Calculated properties

crystal & symmetry & case & functional & calculated Eg (direct) [eV] & experimental value \\
\hline
Cs2CuNbSe4 & Fddd & on the r2SCAN+rVV10 structure & DD-r²SCANH with spin-orbit coupling & 3.56 & - \\
Pb3(B3O7)(NO3) & Pnma & on the r2SCAN structure & G0W0 from r²SCAN, plus r²SCAN's shift by spin-orbit coupling & 5.71 & - \\
CsBiGeS4 & P21/c & - & HSE & 3.04 & - \\
KSbSe2 & P-1 & on the r2SCAN+rVV10 structure & CAM-B3LYP & 4.60 & - \\
YIG (Y3Fe5O12) & - & - & B3LYP & 3.48 & band gap 2.8 eV \\
Sr2ZnSn2OS6 & P-421m & on the r2SCAN structure & B3LYP & 3.43 & band gap 3.52 eV \\
Mg10Si3O14(OH)4 & Pnn2 & - & r²SCAN & 6.09 & - \\
BaGa4Se7 & Pc & - & HSE06+D3 & 2.67 & band gap 2.64 eV \\